DFT results

compound & space group & case & experimental value & functional & remark & result \\
\hline
Ga$_2$AlP$_2$N & #44 & - & - & MACE-MPA-0 (machine-learned potential) & - & bulk modulus K 96 GPa \\
In$_3$Ga$_2$AsSb$_4$ & #160 & - & - & PET-MAD-S 1.6 (machine-learned potential) & - & bulk modulus K 46 GPa \\
MgZn$_4$S$_3$Te$_2$ & #44 & - & - & PBEsol & - & orientationally averaged effective hole mass (harmonic average) 0.573 mₑ; Hill shear modulus 24.33 GPa; modulus of elasticity (Hill average) 64.38 GPa; ν$_H$ 0.323; longitudinal acoustic velocity (polycrystalline average) 4.518 km s⁻¹ \\
HfNiBi & #216 & +3% isotropic strain within the (110) plane & - & WC & - & mean density of states in a window of roughly ±0.2 eV centred on E$_F$ 0.620 states/eV per atom; average Fermi velocity 4.479 10⁵ m/s \\
BaPd$_2$Sn$_2$ & #12 & ε_[100] = +0.8%, uniaxial & - & HSE06 & - & atomic volume 25 Å^3/atom \\
NaAgHgGeSSe$_3$ & #1 & -2% isotropic strain within the (010) plane & - & HSE06 & - & calculated E$_g$ (direct) 1.294 eV; energy difference ΔE with respect to the unstrained lattice 2.605 meV/atom; mean biaxial stress (tension positive) -0.758 GPa \\
La$_3$CoSn & #221 & -0.8% isotropic strain within the (111) plane & - & HISS+SOC & - & calculated electronic band gap 0.0 eV \\
Pb4SeS2Te & Cmmm & - & - & optB88-vdW & doubtful: it includes the strain energy of another functional's geometry & E$_f$ -0.6 eV atom⁻¹ \\
Ta$_3$Rh$_5$ & #65 & -0.8% isotropic strain within the (001) plane & - & HSE06 & - & mean density of states in a window of roughly ±0.2 eV centred on E$_F$ 0.463 states/eV per atom; energy difference ΔE with respect to the unstrained lattice 1.807 meV/atom; mean biaxial stress (tension positive) -2.475 GPa \\
BaCu$_2$O$_2$ & #141 & [001]–[100] shear strain: +6.75% & - & DSH+SOC & - & calculated electronic band gap 3.4 eV \\
GaAlN$_2$ & #123 & +1% isotropic strain within the (100) plane & - & PBEsol & - & energy difference ΔE with respect to the unstrained lattice 2.990 meV/atom; mean biaxial stress (tension positive) 5.846 GPa \\
alpha-cristobalite SiO2 & P41212 & - & C44 = 67.2 GPa (single crystal, Brillouin scattering), Poisson's ratio = -0.166 (α-cristobalite, 298 K, isotropic aggregate average from single-crystal elastic constants), Debye temperature = 475 K (cristobalite, low-temperature limit); SiO2 (amorphous, fused quartz): longitudinal speed of sound = 5968 m/s; SiO2 (amorphous, fused silica): transverse speed of sound = 3763 m/s, or 3.763 km/s & PBEsol & - & second-order elastic constant C$_{44}$ 71.08 GPa; ν$_H$ -0.231; longitudinal acoustic velocity (polycrystalline average) 5.486 km s⁻¹; isotropic aggregate V$_S$ 4.228 km s⁻¹; Debye temperature from elastic wave velocities 546.2 K \\
D022 TaNi$_3$ & - & - & volume = 12.26 Å³/atom (diffraction) & r2SCAN-L & - & atomic volume 12 Å^3/atom \\
LaCuSi & P63/mmc & - & - & PBEsol & - & lowest q = 0 optical phonon frequency ν$_{opt}$ (minus sign if imaginary) 81.76 cm-1 \\
SnGe$_2$Si$_2$ & #44 & - & - & PBEsol & - & E$_f$ 0.1 eV atom⁻¹ \\
Zr$_4$FeNi & #123 & - & - & EAM (force field) & - & lowest q = 0 optical phonon frequency ν$_{opt}$ (minus sign if imaginary) 92.20 cm-1 \\